First-principles data

With HSE, we obtain for Ag1 Li3 O6 Sn2 in P2₁ a formation energy of -1.42 eV/atom.
With PET-MAD-S 1.6 (machine-learned potential), we obtain for Ga5N4As in R3m a formation energy of -0.42 eV/atom.
Calculations on Nb4WC2N3 in P-6m2 with GGA-PBEsol yield a formation energy of -0.91 eV/atom.
Calculations on ordered BaS₀.₈Se₀.₂ in C2/m with HSE yield a formation energy of -2.31 eV/atom.
Calculations on Lu4NO3 in Pm-3m with SevenNet-0 (machine-learned potential) yield a formation energy of -2.62 eV/atom.
Calculations on Al2 Ti3 Zn1 in Cmmm with LDA yield a formation energy of -0.37 eV/atom.
Calculations on H6 Hf1 Te3 Ti2 in Cm with GGA-PBEsol yield a formation energy of -0.50 eV/atom.
Experimentally, ZrNi5 (F-43m) has a formation enthalpy of -209.9 kJ/mol, or -0.3625 eV/atom (powder, calorimetry). With r²SCAN, we obtain for AuBe5-type ZrNi5 in F-43m a formation energy of -0.30 eV/atom.
Calculations on Al1 In1 O7 Si2 in C2 with vdW-DF-cx yield a formation energy of -2.70 eV/atom.
Calculations on CdPb3SeTe3 in R3m with GGA-PBEsol yield a formation energy of -0.38 eV/atom.
Calculations on C2 Ga2 Ta1 V3 in P3m1 with MACE-MPA-0 (machine-learned potential) yield a formation energy of -0.54 eV/atom.
With PET-OMat-S (machine-learned potential), we obtain for B2 In5 P1 Sb6 in R3m a formation energy of 0.20 eV/atom.
With rVV10, we obtain for O1 Te3 Zn4 in P4̄3m a formation energy of -0.53 eV/atom.
Calculations on Cl1 I1 Li1 in P1 with HSE yield a formation energy of -1.15 eV/atom.
With SCAN, we obtain for Au1 Cd2 In1 S4 in I4̄2m (remark: doubtful: it includes the strain energy of another functional's geometry) a formation energy of -0.60 eV/atom.
Calculations on As2 Li3 Y1 in P3̄m1 with PET-OMat-S (machine-learned potential) yield a formation energy of -1.01 eV/atom.